Zn3BeSi2O8 (C2) by HSE06 hybrid DFT → calculated energy band gap 4.97 eV
TiSe3 (P2_1/m) by HSE06 hybrid DFT → calculated energy band gap 0.52 eV
PbHgTi2O6 (R3) by r2SCAN meta-GGA → calculated energy band gap 1.86 eV
MoO3 (P6_3) by HSEsol → calculated energy band gap 3.63 eV; vs observed: MoO3 (orthorhombic alpha-MoO3, Pnma): band gap = 3.2 eV
Co11Si28 (R-3m) by r2SCAN meta-GGA → calculated energy band gap 0.00 eV
Pd5Ga4O16 (C2/m) by HSE06 hybrid DFT → calculated energy band gap 3.08 eV
Tc2Ge (I4/mmm) by r2SCAN meta-GGA → calculated energy band gap 0.00 eV
rocksalt PbS by HSE06 hybrid DFT → calculated energy band gap 0.85 eV; vs observed: band gap = 0.4 eV (galena)
SrTeO3 (P2_1/c) by HSE06 hybrid DFT → calculated energy band gap 4.78 eV
zircon-type ThGeO4 by HSE06 hybrid DFT → calculated energy band gap 5.82 eV
In2Al3BiSb4 (R3m) by HSE06+D3 → calculated energy band gap 1.04 eV
ScGaAlN3 (Cc) by an optimally tuned hybrid with spin-orbit coupling → calculated energy band gap 4.87 eV
Sr2PaP3 (C2/m) by DD-RSH-CAM with spin-orbit coupling → calculated energy band gap 1.23 eV
Hf2BeSi (Amm2) by r2SCAN meta-GGA → calculated energy band gap 0.00 eV
Sn2SbTe2 (R-3m) by HSE06 hybrid DFT → calculated energy band gap 0.00 eV
NaLa2BiSeS (R3m) by HSE06 hybrid DFT → calculated energy band gap 1.02 eV